{"formula": "sodium sulfide", "sg": "No. 136", "xc": "PBEsol+D3(BJ)", "volume [Å³ per atom]": 26.0, "expt.": "Na2S (Fm-3m): volume 23.39 Å³/atom (diffraction)"}
{"formula": "CrHfCN", "sg": "No. 123", "xc": "PBE", "volume [Å³ per atom]": 10.7}
{"formula": "Ga3InAs4", "sg": "No. 156", "xc": "PBEsol", "volume [Å³ per atom]": 24.0}
{"formula": "HfZrN2", "sg": "No. 123", "xc": "PW91", "volume [Å³ per atom]": 11.9}